cubic antiperovskite K3AuO; PBEsol; volume 28.2 Å³/atom; vs experiment: volume 28.78 Å³/atom (diffraction)